{"compound": "Cd5HgSe4Te2", "space_group": "P3m1", "method": "MACE-MPA-0+D3(BJ) (machine-learned potential)", "volume per atom [A^3/atom]": 31.1}
{"compound": "BNb2Sb", "space_group": "No. 194", "method": "DFT-r2SCAN", "volume per atom [A^3/atom]": 16.5}
{"compound": "Cs2Hg3Pb2S8", "space_group": "P-1", "method": "DFT-PBEsol", "volume per atom [A^3/atom]": 29.3}
{"compound": "Al4P3Sb", "space_group": "No. 160", "system": "uniaxial strain ∥ [0001]: +1.2%", "method": "PET-MAD-S 1.6 (machine-learned potential)", "volume per atom [A^3/atom]": 22.7}
{"compound": "Cu3Zn", "space_group": "P63/mmc", "method": "optPBE-vdW", "volume per atom [A^3/atom]": 12.7}
{"compound": "TiSiO4", "space_group": "I41/a", "method": "MACE-MPA-0+D3(BJ) (machine-learned potential)", "volume per atom [A^3/atom]": 8.9}
{"compound": "BiSBr", "space_group": "P21/m", "system": "+1.6% biaxial strain in the (100) plane", "method": "r2SCAN+D3(BJ)", "volume per atom [A^3/atom]": 30.6, "expt.": "unstrained BiSBr (Pnma): volume 26.00 Å³/atom (diffraction)"}
{"compound": "Ag2HgSnSe4", "space_group": "I-42m", "method": "DFT-HSE06", "volume per atom [A^3/atom]": 28.3, "expt.": "Ag2HgSnSe4 (Pmn21): volume 27.13 Å³/atom (diffraction)"}
{"compound": "Ag2BaSSiTe3", "space_group": "No. 8", "method": "DFT-PBEsol", "volume per atom [A^3/atom]": 29.1}
{"compound": "wolframite-type O4ScTa", "method": "SevenNet-l3i5+D3(BJ) (machine-learned potential)", "volume per atom [A^3/atom]": 11.8}
{"compound": "Pt3Si2", "space_group": "No. 166", "method": "r2SCAN+rVV10", "volume per atom [A^3/atom]": 16.1}
{"compound": "AgPd2Zn", "space_group": "No. 123", "method": "DFT-PBEsol", "volume per atom [A^3/atom]": 14.6}
{"compound": "CaInLaZn3", "space_group": "No. 156", "method": "DFT-r2SCAN", "volume per atom [A^3/atom]": 23.8}
{"compound": "CdPbSe3Sn", "space_group": "No. 156", "method": "PET-MAD-S 1.6 (machine-learned potential)", "volume per atom [A^3/atom]": 26.6}
{"compound": "Ag2MgSe4Sn", "space_group": "No. 121", "system": "biaxially strained by +1% in the (100) plane", "method": "DFT-r2SCAN", "volume per atom [A^3/atom]": 27.5}
{"compound": "Al3As3Bi2In2", "space_group": "No. 44", "method": "PET-OMat-S (machine-learned potential)", "volume per atom [A^3/atom]": 29.6}